DFT results

- CdI2-type HfSe2: PBE+D3(BJ) second-order elastic constant C33 46.32 GPa, second-order elastic constant C44 14.32 GPa, Poisson's ratio (Voigt–Reuss–Hill average) 0.204
- w-AlN: r²SCAN+D3(BJ) second-order elastic constant C33 387.7 GPa, second-order elastic constant C44 123.3 GPa; vs expt.: C33 = 395 GPa (hexagonal, single crystal, 298 K), C44 = 124.6 GPa (single crystal, 300 K)